compound, symmetry, functional, remark, result, measured
YTlK2O4, "P2/m, #10", r²SCAN, -, calculated smallest valence-to-conduction band separation at the same k-point 2.05 eV; calculated band-gap energy (incl. SOC) 1.82 eV, -
Na2BaUF8, P1, HSE, -, calculated smallest valence-to-conduction band separation at the same k-point 3.51 eV, -
LaH2I3, "C2/m, #12", r²SCAN+rVV10, -, calculated smallest valence-to-conduction band separation at the same k-point 2.52 eV; calculated band-gap energy (incl. SOC) 2.35 eV, -
C8H14O4, P21/c, HSE, -, calculated smallest valence-to-conduction band separation at the same k-point 6.98 eV; calculated band-gap energy (incl. SOC) 6.98 eV, -
VP2O4Cl7, "P-1, #2", HSE, -, calculated smallest valence-to-conduction band separation at the same k-point 3.18 eV; calculated band-gap energy (incl. SOC) 3.16 eV, -
Ga(IO3)3, P63, r²SCAN, -, calculated smallest valence-to-conduction band separation at the same k-point 4.01 eV; calculated band-gap energy (incl. SOC) 3.90 eV, "band gap = 3.94 eV (powder, optical measurement)"
CuMnSe2O8, "C2/m, #12", r²SCAN+U, -, calculated smallest valence-to-conduction band separation at the same k-point 1.07 eV, -
Rb2UO2S2, C2/m, HSE, -, calculated smallest valence-to-conduction band separation at the same k-point 2.76 eV; calculated band-gap energy (incl. SOC) 2.40 eV; calculated minimum vertical band gap in the presence of SOC 2.42 eV, -
PbAsO2Cl, P212121, HSE, -, calculated smallest valence-to-conduction band separation at the same k-point 4.48 eV; calculated band-gap energy (incl. SOC) 3.93 eV; calculated minimum vertical band gap in the presence of SOC 3.93 eV, -
Hg3O2Cl2, "P2_1/c, #14", HSE, -, calculated smallest valence-to-conduction band separation at the same k-point 1.34 eV; calculated band-gap energy (incl. SOC) 1.28 eV; calculated minimum vertical band gap in the presence of SOC 1.28 eV, -
GaCs4Cl5, "I4, #79", r²SCAN+rVV10, -, calculated smallest valence-to-conduction band separation at the same k-point 4.27 eV, -
HfNiSr2O6, "Fm-3m, #225", HSE, -, calculated smallest valence-to-conduction band separation at the same k-point 2.31 eV; calculated band-gap energy (incl. SOC) 2.31 eV, -
Rb2TeF8, "Imm2, #44", HSE, -, calculated smallest valence-to-conduction band separation at the same k-point 5.19 eV; calculated band-gap energy (incl. SOC) 5.20 eV; calculated minimum vertical band gap in the presence of SOC 5.20 eV, -
K2GeTe4, P21/c, HSE, -, calculated smallest valence-to-conduction band separation at the same k-point 1.84 eV; calculated band-gap energy (incl. SOC) 1.65 eV; calculated minimum vertical band gap in the presence of SOC 1.73 eV, -
C12H13ClO4, P-1, HSE, -, calculated smallest valence-to-conduction band separation at the same k-point 3.87 eV; calculated band-gap energy (incl. SOC) 3.87 eV, -
C7H5Cl6OSb, P21/m, r²SCAN+rVV10, -, calculated smallest valence-to-conduction band separation at the same k-point 2.14 eV; calculated band-gap energy (incl. SOC) 2.15 eV, -
Zn2S2O7, "P-1, #2", HSE, -, calculated smallest valence-to-conduction band separation at the same k-point 5.38 eV; calculated band-gap energy (incl. SOC) 5.27 eV, -
TlNa2K3Br6, "C2/m, #12", HSE, -, calculated smallest valence-to-conduction band separation at the same k-point 4.61 eV; calculated band-gap energy (incl. SOC) 4.32 eV; calculated minimum vertical band gap in the presence of SOC 4.35 eV, -
InMg2AgS4, "I-42m, #121", GW (G0W0@r²SCAN), -, calculated smallest valence-to-conduction band separation at the same k-point 3.26 eV; renormalisation factor Z at the valence-band maximum 0.77; quasiparticle residue at the bottom of the conduction band 0.81; calculated band-gap energy (incl. SOC) 3.24 eV; calculated minimum vertical band gap in the presence of SOC 3.24 eV, -
RbSb4F13, "I4/m, #87", HSE, -, calculated smallest valence-to-conduction band separation at the same k-point 6.20 eV; calculated band-gap energy (incl. SOC) 6.05 eV; calculated minimum vertical band gap in the presence of SOC 6.16 eV, -
TbRbGeBr6, "P312, #149", HSE, 4f levels left out, calculated smallest valence-to-conduction band separation at the same k-point 4.33 eV, -
Ga2Sr3P4, "Pnnm, #58", HSE, -, calculated smallest valence-to-conduction band separation at the same k-point 1.19 eV; calculated band-gap energy (incl. SOC) 1.18 eV, -
PbTl2SiO4, "Pmn2_1, #31", r²SCAN+rVV10, -, calculated smallest valence-to-conduction band separation at the same k-point 2.07 eV; calculated band-gap energy (incl. SOC) 1.90 eV, -
RhPbLiF6, "P-31c, #163", HSE, -, calculated smallest valence-to-conduction band separation at the same k-point 4.07 eV; calculated band-gap energy (incl. SOC) 3.87 eV; calculated minimum vertical band gap in the presence of SOC 3.94 eV, -